Calculated properties

## Sc2InGaO6 in R3
PBEsol results
cell volume per atom: 11.4 Å³/atom

## TaNbAsP in Imm2, -1.6% biaxial strain parallel to (100)
PBEsol results
cell volume per atom: 16.0 Å³/atom

## dicalcium ruthenate in Cmce
LDA results
remark: doubtful
cell volume per atom: 11.8 Å³/atom
experiment: Ca2RuO4 (Pbca): volume = 12.69 Å³/atom (diffraction)

## V2S2SeTe in P3m1
PBE+D3(BJ) results
cell volume per atom: 19.1 Å³/atom

## indium(III) arsenide in P63/mmc
PET-MAD-S 1.6 (machine-learned potential) results
cell volume per atom: 23.3 Å³/atom
experiment: InAs (F-43m): volume = 27.79 Å³/atom (diffraction)

## Ag3Ni3Sn2 in P-6m2
r²SCAN results
cell volume per atom: 15.7 Å³/atom

## MgSiO3 in C2/m, +2% biaxial strain in the (001) plane
rigid-ion Morse (force field) results
cell volume per atom: 9.7 Å³/atom
experiment: unstrained MgSiO3 (Pbca): volume = 10.39 Å³/atom (diffraction)

## CdZn5O6 in P3m1, pressurized to 4 GPa
PET-OMat-S (machine-learned potential) results
cell volume per atom: 12.7 Å³/atom

## R8 silicon in R-3
PBEsol results
cell volume per atom: 18.0 Å³/atom
experiment: Si (Fd-3m): volume = 20.02 Å³/atom (300 K, diffraction)

## CoAuGeSi in Pmn21, -3.6% biaxial strain in the (010) plane
PBEsol results
cell volume per atom: 14.2 Å³/atom

## Mo4Ag in Fmmm
PBE results
cell volume per atom: 16.2 Å³/atom

## HfZrS4 in P-3m1
SevenNet-l3i5+D3(BJ) (machine-learned potential) results
cell volume per atom: 21.8 Å³/atom

## YPb3 in Pm-3m
SCAN results
cell volume per atom: 28.1 Å³/atom
experiment: volume = 27.89 Å³/atom (diffraction)

## Ga4SnO8 in C2/m
PBE results
cell volume per atom: 12.1 Å³/atom

## PbSi2Ge3 in Cm
PBE results
cell volume per atom: 25.3 Å³/atom

## 24R-silicon carbide in R3m, +2.4% biaxial strain parallel to (0001)
LDA results
cell volume per atom: 10.7 Å³/atom
experiment: unstrained SiC (24-layer polytype, R3m): volume = 10.37 Å³/atom (diffraction)

## vacancy-ordered double perovskite rubidium hexabromostannate in Fm-3m
PBE results
cell volume per atom: 37.0 Å³/atom

## FeNiO2 in P3m1, -1.2% biaxial strain in the (0001) plane
PBE results
cell volume per atom: 9.5 Å³/atom

## rock-salt barium monoxide, pressurized to 1 GPa
PET-MAD-S 1.6+D3(BJ) (machine-learned potential) results
cell volume per atom: 20.8 Å³/atom

## InAlN2 in P3m1, +0.75% uniaxial strain along [1-100]
PBEsol results
cell volume per atom: 12.9 Å³/atom

## TaNbC in P3m1, -1.5% biaxial strain parallel to (11-20)
SevenNet-l3i5 (machine-learned potential) results
cell volume per atom: 14.0 Å³/atom

## MgO in P42/mnm
LDA results
cell volume per atom: 12.0 Å³/atom
experiment: MgO (Fm-3m): volume = 9.44 Å³/atom (diffraction)

## rhombohedral BTO, uniaxial strain ∥ [0001]: +0.8%
PBEsol results
cell volume per atom: 12.9 Å³/atom
experiment: unstrained BaTiO3 (R3m): volume = 12.85 Å³/atom (diffraction)

## Co5CuSn6 in P-3m1
LDA results
cell volume per atom: 16.3 Å³/atom